1. D022 VNi₃, at 6 GPa: MACE-MPA-0 (machine-learned potential) volume 11.0 Å³ per atom; vs measured: VNi3 (I4/mmm) at ambient pressure: volume 11.14 Å³/atom (diffraction)